First-principles data

Compound  Space group  Case  measured  Theory  Remark  Result
Zn2Hg3S4Te  R3m  fixed Cd3Zn2S4Te cell  -  HISS  -  calculated lowest direct band-gap energy E_dir 0.873 eV
NaCuInGaTe4  I-4  on the lattice of AgCuInGaTe4  -  HISS+SOC  -  calculated lowest direct band-gap energy E_dir 1.712 eV
ZnCaAsF  P4/nmm  -  -  HLE17  -  calculated lowest direct band-gap energy E_dir 1.710 eV
Zn4SeS2Te  Cm  +2.4% uniaxial strain along [100]  -  DFT-HSE06  -  calculated lowest direct band-gap energy E_dir 1.587 eV; E_strained − E_unstrained 3.188 meV atom⁻¹; longitudinal stress in uniaxial tension (+) or compression (−) 1.876 GPa
ZnLiPO4  I-4  under uniaxial strain of +1% in the [100] direction, other dimensions fixed  -  DFT-PBEsol  -  calculated lowest direct band-gap energy E_dir 5.077 eV
ZnGeN2  I-42d  -  ZnGeN2 (orthorhombic, Pna21): band gap = 3.3 eV (direct)  PBE0  -  calculated lowest direct band-gap energy E_dir 3.694 eV
AlInN2  R3m  (10-10) biaxial strain, ε = +1.5%  Al0.5In0.5N (alloy, wurtzite, P63mc): optical gap = 2.56 eV (film, sputtered on sapphire, degenerate n-type 10^20-10^21 cm-3, Burstein-Moss shifted)  B3PW91  -  calculated lowest direct band-gap energy E_dir 2.092 eV
MgZn3O4  P-4m2  +2% biaxial strain in the (001) plane  MgZn3O4 (alloy, P63mc): band gap = 3.83 eV (film, optical absorption)  DFT-PBEsol  -  calculated lowest direct band-gap energy E_dir 1.086 eV
InAgCl4  I-4  at 3 gigapascals  -  r2SCAN+D3(BJ)+SOC  -  calculated lowest direct band-gap energy E_dir 2.688 eV
TeS2  C2  -  -  rev-vdW-DF2  doubtful: it relaxed to a cell whose proportions differ from the given one's by over 8%  calculated lowest direct band-gap energy E_dir 1.165 eV
AlIn3Sb3As  Cm  -1% strain applied along the [100] axis  -  DFT-HSE06  -  calculated lowest direct band-gap energy E_dir 0.490 eV
Al4Ga4TeSe7  P3m1  under uniaxial strain of +2% in the [11-20] direction, other dimensions fixed  -  DFT (LDA)  -  calculated lowest direct band-gap energy E_dir 0.740 eV
BiPb2YO6  C2/m  fixed YPb2SbO6 cell  -  M06-SX  -  calculated lowest direct band-gap energy E_dir 3.511 eV
Ruddlesden-Popper SnBa2O4  I4/mmm  (001) biaxial strain, ε = +1.6%  -  r2SCAN+rVV10  -  calculated lowest direct band-gap energy E_dir 3.670 eV
AuLaO  P4/nmm  -  -  DFT-HSE06  -  calculated lowest direct band-gap energy E_dir 0.752 eV; hole conductivity effective mass (directional harmonic mean) 0.528 m₀; isotropic shear modulus μ (Hill approximation) 21.90 GPa; Young's modulus (Voigt–Reuss–Hill average) 59.88 GPa; single-crystal elastic constant C11 124.2 GPa; single-crystal elastic constant C12 48.73 GPa
cubic perovskite SnCaO3  -  -  -  MVS  -  calculated lowest direct band-gap energy E_dir 4.207 eV
KCaI2Br  P1  +1% biaxial strain in the (001) plane  -  DFT (LDA)  -  calculated lowest direct band-gap energy E_dir 3.789 eV
SnCdAg2S3Se  Cm  -  -  DFT-HSE06  -  calculated lowest direct band-gap energy E_dir 1.167 eV
AgRb4H5  R-3m  fixed Rb4KH5 cell  -  DFT-HSE06  -  calculated lowest direct band-gap energy E_dir 2.450 eV
Ca2Sr2Sb2S  I4/mmm  -  -  DFT-r2SCAN  -  calculated lowest direct band-gap energy E_dir 1.477 eV
Sr3OS2  P-3m1  -  -  DFT-HSE06  -  calculated lowest direct band-gap energy E_dir 3.955 eV
Mg3BN3  P6_3/mmc  -3% (0001) biaxial strain, out-of-plane dimension fixed  -  TASK  -  calculated lowest direct band-gap energy E_dir 3.216 eV
ZnScAsO  R-3m  -  -  HISS  -  calculated lowest direct band-gap energy E_dir 1.384 eV
Ga6Se5S  P3m1  -  -  DFT (LDA)  -  calculated lowest direct band-gap energy E_dir 0.783 eV